Calculations on Ta5Cr4Mo (P4/mmm, #123) with r²SCAN yield a formation energy from the elements of 0.05 eV/atom.

With GGA-PBEsol, we obtain for Mg2Cd2Se3Te (C2, #5) a lowest optical phonon frequency at Γ (imaginary shown as negative) of 46.06 cm-1, an average high-frequency dielectric constant of 6.222 and a long-wavelength refractive index n∞ averaged over polarisation directions of 2.494.

Calculations on a two-dimensional (2D) nanosheet of SnPbSe2 with r²SCAN yield a theoretical Eg of 1.68 eV.

Calculations on Na2RuBr6 (R-3) (on the lattice of Ag2RuBr6) with PBEsol+DMFT yield a theoretical Eg of 0.00 eV.

With GGA-PBEsol, we obtain for Ni2W2Si3Ge (P4mm, #99) a V/N of 12.9 Å3/atom.

With r²SCAN, we obtain for NiCuZn2Se4 (I-42m, #121) a ρ of 5.611 g/cm^3, an average nearest-neighbor distance of 2.353 Å, a length of lattice vector a of 5.439 Å, a unit-cell parameter c of 11.38 Å and a mean Ni-site bond distance (CN = 4) of 2.312 Å.

With GGA-PBEsol, we obtain for UPd2Si2 (I4/mmm, #139) (biaxially strained by +3.6% in the (001) plane, cell otherwise fixed) a net magnetization of 0.00 Bohr magnetons per atom.

Calculations on VSe (Pnma) with r²SCAN yield a DOS near EF (about ±0.4 eV) of 0.771 states/eV per atom.

With r2SCAN+D4, we obtain for C2As2F12N2Te4 (P21/c, #14) (at a pressure of 4 GPa) (remark: doubtful) a hole eff. mass (directional harmonic avg.) of 1.980 m0.

Measurements on C2N2S2Se (Pnma) at ambient pressure find a volume of 20.37 Å³/atom (diffraction). With rVV10, we obtain for C2N2S2Se (Pnma, #62) (at a pressure of 1 GPa) a V/N of 18.1 Å3/atom.

Calculations on ZrMoSe2Te2 (P-3m1, #164) with rev-vdW-DF2 yield a formation energy from the elements of -0.56 eV/atom.

Calculations on titanium monoxide (P-62m, #189) (-0.75% isotropic strain within the (0001) plane) with HSE yield a theoretical Eg of 0.00 eV.

Calculations on In3AlN2As2 (Pmm2, #25) with GGA-PBEsol yield a DOS near EF (about ±0.2 eV) of 0.213 states/eV per atom.

With r²SCAN, we obtain for La3Mg4Y (P4/mmm, #123) an isotropic shear modulus μ (Hill approximation) of 21.37 GPa, an isotropic Young's modulus in the Voigt–Reuss–Hill (VRH) scheme of 53.37 GPa, an elastic stiffness coefficient c11 of 46.79 GPa, an elastic stiffness coefficient c12 of 31.00 GPa, an elastic stiffness coefficient c13 of 28.99 GPa and an elastic stiffness coefficient c33 of 47.25 GPa.

Calculations on TiScBr6 (R-3) with GAM yield a DOS near EF (about ±0.2 eV) of 0.731 states/eV per atom, a degree of spin polarisation around EF of 100 % and a maximum atom-resolved spin moment of 0.997 Bohr magnetons.

Calculations on Nb4CoPtAl6 (P-3m1, #164) (-1.6% isotropic strain within the (0001) plane) with r²SCAN yield a DOS near EF (about ±0.4 eV) of 0.546 states/eV per atom, a strain energy per atom of 8.402 meV atom⁻¹ and an average in-plane stress (tensile positive) of -5.597 GPa.

Measurements on unstrained GaS (P63/mmc) find a volume of 21.57 Å³/atom (diffraction). With CHGNet 0.3.0+D3(BJ) (machine-learned potential), we obtain for beta-gallium(II) sulfide (uniaxial [11-20] strain of +0.75%) a V/N of 20.7 Å3/atom.

Calculations on Pb5S2SeTe2 (I4mm, #107) (+0.8% isotropic strain within the (110) plane) with GGA-PBEsol yield a theoretical direct gap Eg,dir of 0.525 eV.

Calculations on Ca2Ge3O8 (C2/m, #12) with SevenNet-l3i5 (machine-learned potential) yield a formation energy from the elements of -2.16 eV/atom.

Calculations on Co5Cu3 (R-3m, #166) (+2.25% isotropic strain within the (0001) plane) with EAM (force field) yield a V/N of 11.7 Å3/atom.

With LDA, we obtain for TiSiC2 (P63mc, #186) an electron effective mass m* of 0.64 m0.

With r²SCAN, we obtain for ZnHF (Pmn21) a V/N of 9.9 Å3/atom.

With PBEsol+D3, we obtain for BiI2 (C2/m) an isotropic shear modulus μ (Hill approximation) of 11.86 GPa, an isotropic Young's modulus in the Voigt–Reuss–Hill (VRH) scheme of 30.78 GPa and a Poisson's ratio (Voigt–Reuss–Hill average) of 0.298.

With GGA-PBEsol, we obtain for Fe2Cr3Se8 (R3m, #160) a DOS near EF (about ±0.4 eV) of 0.674 states/eV per atom, a degree of spin polarisation around EF of 7.99 % and a maximum atom-resolved spin moment of 2.776 Bohr magnetons.